First-principles data

RPBE run on ScPdAu2 [P4/mmm], (111) surface (remark: relaxed again to a volume 8% larger than its try's) finished: E_ads(C) from RPBE = 4.12 eV, ΔE_CH3* (RPBE) = 0.94 eV, E_ads(C) − E_ads(CH3) (RPBE) = 3.18 eV
r2SCAN+rVV10 run on Cs3BN2 [I4/mmm], (100) surface finished: surface energy = 0.2 J m⁻²
LDA run on B2Ir3Th [P6/mmm] finished: calculated density = 17.07 g/cm³, density of states at the Fermi level = 0.37 per eV per atom
PBE run on ThAu2Zn2 [I4/mmm] finished: magnetic moment per atom = 0.0 μ_B/atom
HSE06 run on three-coordinated O vacancy next to Nb and Si dopants in HfO2 (Δμ(O) = −3 eV) (remark: Fermi level 2 eV below the conduction edge) finished: formation energy = 4.81 eV
r²SCAN run on In2PbPt2 [P63/mmc] finished: mean atomic volume = 22 Å3/atom
r2SCAN+rVV10 run on GdIO [Pmmn] finished: calculated density = 6.04 g/cm³, energy above the convex hull of competing phases = 135 meV/atom, cohesive energy per atom = 5.72 eV atom⁻¹
VASP (PBE, one k-point) run on Te–Sn pair in 15-µm-thick silicon with a doping concentration of 1×10¹⁴ cm⁻³ finished: VBM-referenced energy of the first level = 0.473 eV, energy of the last level below the conduction-band edge = 0.443 eV, log10 of the current density in the dark = -14.8 A/cm²
PBEsol run on NbC/AlN (12 ML)/GaN at a strain of −1% with In in channel plane 5 (remark: planes in order from the GaN) finished: sheet carrier density = 19.9 10¹²/cm², mean height of the potential barrier = 2.02 eV, minimum intralayer buckling δ_min of the nitride planes = 0.58 Å, depth of the two-dimensional electron gas = 9.82 Å, energy splitting between quantized subbands = 0.899 eV
VASP (PBEsol with hybrid band edges) run on ZnTe, doped with 10^16.05 cm⁻³ P, grown at 575 °C with anion share 1 (remark: an upper limit) finished: log₁₀ of the concentration of compensating charges in cm⁻³ = 12
r²SCAN run on RuRhAs2 [Pmn21] finished: calculated density = 9.53 g/cm³, energy above the convex hull of competing phases = -1 meV/atom, cohesive energy per atom = 4.82 eV atom⁻¹, density of states at the Fermi level = 0.23 per eV per atom
BEEF-vdW run on ordered Cs0.25Rb0.25K0.5F [P4/mmm] finished: mean atomic volume = 24 Å3/atom
PBE run on BaSi [Cmcm] finished: enthalpy of formation = -0.4 eV atom⁻¹; vs expt.: formation enthalpy = -0.519 eV per atom (give or take 0.03, by Knudsen effusion)
r²SCAN run on KRh2Ge2 [I4/mmm] finished: magnetic moment per atom = 0.0 μ_B/atom
r²SCAN run on C3MgN2Zr4 [P3m1] finished: magnetic moment per atom = 0.0 μ_B/atom
r²SCAN run on Pt3Sc2Zr3 [P63/mcm] finished: enthalpy of formation = -1.0 eV atom⁻¹
r²SCAN run on Gd2Cu2In [P4/mbm] finished: magnetic moment per atom = 3.1 μ_B/atom
r²SCAN run on ThTc2B2 [Fddd] finished: enthalpy of formation = -0.4 eV atom⁻¹
r²SCAN run on CoLu2(100) surface [I4/mcm] finished: work function = 3.0 eV
r²SCAN run on cubic Hf3N4 [I-43d], (100) surface finished: surface energy = 2.3 J m⁻²
DD-r2SCANH with spin-orbit coupling run on ordered Ge0.5Si0.5O2 [I41md] finished: offset of the lowest direct gap above the band gap computed with DD-r²SCANH = 0.00 eV
r²SCAN run on LiPtAlSi [F-43m] finished: enthalpy of formation = -0.6 eV atom⁻¹
Our DFT code (PBE) run on Σ5(210) grain boundary in copper with co-segregated boron and niobium finished: EGB = -0.861 J m⁻², interfacial separation energy = 3.09 J m⁻², dilation perpendicular to the boundary plane = 0.945 Å
G0W0 with the Bethe-Salpeter equation (from r2SCAN) run on PbI2 (lead(II) iodide) [R3m] finished: energy of the lowest-lying direct excitonic state at the G₀W₀+BSE level = 3.50 eV, calculated exciton binding energy Eb accounted for in the optical band gap = 0.24 eV
r2SCAN+rVV10 run on Cd2IP [I-42d] finished: magnetic moment per atom = 0.0 μ_B/atom
r²SCAN run on PPd4 [I422] finished: calculated density = 10.12 g/cm³, energy above the convex hull of competing phases = 44 meV/atom, cohesive energy per atom = 4.34 eV atom⁻¹, density of states at the Fermi level = 0.57 per eV per atom; vs expt.: PPd4 (amorphous): density = 10.22 g/cm³
r²SCAN run on orthorhombic silver indium sulfide finished: magnetic moment per atom = 0.0 μ_B/atom
PBE run on Zr2Rh [I4/mcm], (211) surface finished: surface energy = 1.6 J m⁻²
VASP (PBEsol with hybrid band edges) run on ZnTe grown in a hydrogen ambient (10^0 bar, 1000 °C, anion share 0.9) with Ag at a doping level of 10^19.7 cm⁻³ and given a post-growth anneal at 700 °C finished: log10 p (cm^-3) = 18.92, log₁₀ of the concentration of compensating charges in cm⁻³ = 18.91, supersaturation in energy terms = -0.111 eV
HSE06 run on CeO4Th [R-3m] finished: calculated minimum vertical gap between the valence and conduction bands = 2.99 eV
Our DFT code (PBE-D4) run on SiO2 analogue of gmelinite (GME) at a temperature of 250 K and a pressure of 2.5 bar, 10% CF4/N2 feed, P_des = 0.02 bar finished: cyclic adsorption capacity = 0.408 mmol/g
r2SCAN+rVV10 run on AgF16Li3O8Re4 [P1] finished: enthalpy of formation = -2.3 eV atom⁻¹